According to HSE06, a V_{C}× center (site 4 of 4) in rhombohedral hafnium niobium carbide (Hf₆NbC₇) (R-3m) (42-atom supercell, referenced to the pure elements) (remark: doubtful: it includes the strain energy of another functional's geometry) has a defect formation energy of 1.07 eV.
According to r²SCAN, an In_{Au} center in tetragonal intermetallic CrPd₉Au₂ (P4/mmm) (site fraction 1/4) (remark: not the ground state) has a lattice constant a of 3.934 Å, a lattice constant c of 11.88 Å, a mean distance from the doped site to its 12 nearest neighbours of 2.810 Å and a change in volume per atom of 0.487 %.
According to r²SCAN, triclinic Y₃Sc₂AlPN₅ (P1) (distant pair) has a lattice constant a of 6.745 Å, a lattice constant b of 6.771 Å, a lattice constant c of 7.908 Å and a shortest distance between the two P atoms of 4.198 Å.
At the MACE-MPA-0 (machine-learned potential) level, hexagonal magnesium rhodium silicide (Mg₂RhSi) (P6₃/mmc) shows a shear modulus (Hill average) of 60.40 GPa, a Young's modulus (Hill average) of 150.4 GPa, an elastic constant C11 of 197.7 GPa, an elastic constant C12 of 95.19 GPa, an elastic constant C13 of 41.93 GPa and an elastic constant C33 of 153.2 GPa.
According to AM05, the (11-20) surface of CdInPS (R3m) (4.1 Å film) has an electron affinity of 3.40 eV.
According to HSE06, a Ta_{Hf} center in rhombohedral intermetallic HfPtGa₆ (R-3m) (12.5% Ta substitution) has a density of states within about 0.4 eV of the Fermi level of 0.244 states/eV per atom.
At the r²SCAN level, S substituting for Se (site 1 of 3) in a sheet of W2Se3Te (5.56% S) (remark: doubtful) shows an ionization energy of 5.33 eV.
According to r²SCAN, tetragonal intermetallic MoCo₈ (I4/mmm) (remark: doubtful) has an elastic constant C44 of 144.9 GPa, a Poisson's ratio (Hill average) of 0.292, a longitudinal speed of sound in a polycrystal of 5.913 km/s, a transverse speed of sound in a polycrystal of 3.203 km/s and an elastic Debye temperature of 473.7 K.
According to GGA-PBEsol, the (11-20) facet of rhombohedral magnesium silver chloride (MgAgCl₃) (R-3) (slab thickness = 6.5 Å) has an ionization energy of 6.94 eV.
At the HSE06 level, tetragonal intermetallic PtCu₃(100) (I4/mmm) (slab thickness = 3.7 Å) (remark: doubtful: it includes the strain energy of another functional's geometry) shows a surface energy of 1.64 J/m2.
According to GGA-PBEsol, a Hg_{Al} center (next to 1 As and 3 P) in trigonal In₂Al₂P₃As (P3m1) (site fraction 1/8) has a computed widest gap near the Fermi level of 1.185 eV and a computed gap between filled and empty levels of 0.000 eV.
According to PBEsol+DMFT, rhombohedral zinc manganese oxide (ZnMn₃O₇) (R-3) (remark: not the ground state) has a largest lasting moment of a d shell in the paramagnet of 2.933 μB and a largest instantaneous moment of a d shell of 3.135 μB.
According to BLYP, the (11-20) facet of trigonal potassium lead tin arsenide (K₂PbSnAs₂) (P3m1) (slab thickness = 8.4 Å) has an electron affinity of 2.49 eV.
At the HSE06 level, monoclinic yttrium phosphide (YP₅) (P2₁/m) shows a computed widest gap near the Fermi level of 0.694 eV and a computed gap between filled and empty levels of 0.694 eV.
At the HSE06 level, tetragonal yttrium zirconium nitride (YZr₂N₃) (I4/mmm) (remark: doubtful: it includes the strain energy of another functional's geometry) shows an energy of formation of -1.82 eV/atom.
According to HISS, a P_{N} center (5-fold site) in monoclinic calcium magnesium nitride (Ca₇Mg₂N₆) (C2/m) (site fraction 1/12) has a computed widest gap near the Fermi level of 2.721 eV and a computed gap between filled and empty levels of 2.721 eV.
At the EV93 level, the (100) surface of Sr2AlBiO6 (I4/m) (8.3 Å film) shows an ionization energy of 5.11 eV.
At the HSE06 level, tetragonal ordered Ba₂.₅Ca₀.₅Mg₂(101) (P4/mmm) (slab thickness = 16.7 Å) shows a work function of 2.67 eV.
According to mBEEF, a Pt_{Au} center in orthorhombic intermetallic AuCu₅Zn₂ (Pbam) (site fraction 1/4) (remark: doubtful: it includes the strain energy of another functional's geometry) has a substitution energy of -0.63 eV.
According to PET-MAD-S 1.6 (machine-learned potential), a P_{Al}× center (next to 3 As and 1 P) in rhombohedral GaAl₃P₂As₂ (R3m) (32-atom supercell, referenced to the pure elements) has a defect formation energy of 2.68 eV.
According to HSE06, Cs4K3RbHg4Te4 (P222) has a computed band gap of 2.37 eV.
At the MACE-MPA-0 (machine-learned potential) level, orthorhombic ordered Zr₀.₅Ti₀.₅O₂ (Pmma) shows an energy of formation of -3.27 eV/atom. In experiments on ZrTiO4 (orthorhombic alpha-PbO2 type, disordered, Pbcn), the formation enthalpy is -2015 kJ/mol (powder, 298 K, oxide-melt solution calorimetry with tabulated oxide enthalpies).
According to HISS, Y2BiO2 (I4/mmm) has a density of states within about 0.4 eV of the Fermi level of 0.102 states/eV per atom.
At the GAM level, monoclinic FrK₂AgAu₂Bi₂ (C2/m) shows an energy of formation of -0.28 eV/atom.
According to r2SCAN+D3(BJ)-ATM, a 2D sheet of PtOF₂ has an ionization energy of 9.30 eV.
According to PBEsol+DMFT, tetragonal intermetallic Sc₄RuCu (P4/mmm) has a computed band gap of 0.00 eV.
According to PBEsol+D3, rhombohedral BaLaNO(11-20) (R3m) (slab thickness = 5.7 Å) has an ionization energy of 2.23 eV.
At the r²SCAN level, a Hf_{Bi} center in rhombohedral lithium bismuth oxide (LiBiO₃) (R3c) (site fraction 1/8) shows a computed widest gap near the Fermi level of 1.191 eV and a computed gap between filled and empty levels of 0.000 eV. Measurements on undoped LiBiO3 (Pccn) find a band gap of 1.63 eV.
According to GGA-PBEsol, a V_{Zn}× center (3-fold site) in rhombohedral magnesium zinc tungsten oxide (MgZn₂WO₆) (R3) (periodic cell with 40 atoms) has a mean outward shift of the defect site's first shell of neighbours of 0.186 Å and a largest shift of a host atom of 0.194 Å.
At the HSE06@PBE level, rhombohedral ordered ZnS₀.₅Te₀.₅(11-20) (R3m) (slab thickness = 4.0 Å) shows an electron affinity of 2.79 eV.
According to PET-OMat-S (machine-learned potential), BaSr3Zn2 (C2/m) has a volume of 41.9 Å³/atom.
According to r2SCAN+D3(BJ), a V_{S}× center (site 3 of 3) in monoclinic NbPtS₃Se (Pm) (24-atom supercell, referenced to the pure elements) has a defect formation energy of 0.52 eV.